First-principles data

GGA-PBE run on Hg2Cd2S2TeSe (space group Pm), +1.6% uniaxial strain along [001] finished: mean atomic volume = 30.0 Å³/atom
WC run on WO3 (space group P4/nmm), -1.6% biaxial strain in the (001) plane finished: mean atomic volume = 13.7 Å³/atom [lab value: unstrained WO3 (P4/nmm): volume 13.83 Å³/atom (diffraction)]
PBEsol+D3(BJ) run on Bi2O2Se (space group I4/mmm), -1.6% uniaxial strain along [001] finished: mean atomic volume = 17.9 Å³/atom [lab value: unstrained Bi2O2Se (I4/mmm): volume 18.49 Å³/atom (diffraction)]
GGA-PBE run on Ni3PtGeSi3 (space group Pm) finished: mean atomic volume = 13.4 Å³/atom
GGA-PBEsol run on GaInO3 (space group P63/mmc) finished: mean atomic volume = 11.7 Å³/atom [lab value: volume 11.42 Å³/atom (diffraction)]
r²SCAN run on Al2PSb (space group P3m1) finished: mean atomic volume = 24.7 Å³/atom
PET-OMAD-S (machine-learned potential) run on Al8P4Sb3As (space group R3m), -4.5% biaxial strain in the (0001) plane finished: mean atomic volume = 22.3 Å³/atom
SevenNet-l3i5 (machine-learned potential) run on Al3Ta3N8 (space group Pm) finished: mean atomic volume = 13.6 Å³/atom
PET-OMAD-S+D3(BJ) (machine-learned potential) run on ZrPbO3 (space group Amm2) finished: mean atomic volume = 14.1 Å³/atom [lab value: volume 14.36 Å³/atom (diffraction)]
PET-OMAD-S (machine-learned potential) run on Nb4TaZrN6 (space group P3m1), at 20 GPa finished: mean atomic volume = 10.1 Å³/atom
GGA-PBEsol run on AlBaSi (space group P-6m2), -1% biaxial strain in the (0001) plane finished: mean atomic volume = 26.5 Å³/atom
PET-OMAD-S (machine-learned potential) run on InAgK4H8 (space group Cmmm) finished: mean atomic volume = 19.0 Å³/atom